Formula; Symmetry; System; Functional; Calculated energy gap [eV]; experiment
CsO; P63/mmc; -; GLLB-SC; 4.93; -
rhombohedral YOF; -; under an applied pressure of 10 GPa; HSE06 hybrid DFT; 6.86; YOF (R-3m) at ambient pressure: band gap 7.2 eV (powder)
BN; F-43m; -; HSE06@PBE; 5.86; band gap 6.4 eV (zincblende, 300 K)
InAl2As2Sb; I-4m2; cell parameters taken from GaAl2As2Sb; DFT (PBEsol); 0.86; -
zinc-blende BP; -; -; GW (G₀W₀@PBE); 1.99; band gap 2.0 eV (300 K)
GaBP2; P3m1; -; HSE06@PBE; 1.02; -
γ-CuTi-type TiAg; -; -; DFT (PBE); 0.00; -
B3 AlAs; -; [001] axis strained by +1.6%, remaining dimensions unchanged; GW (G₀W₀@PBE); 1.98; unstrained AlAs (zincblende, F-43m): band gap 2.13 eV (300 K, indirect)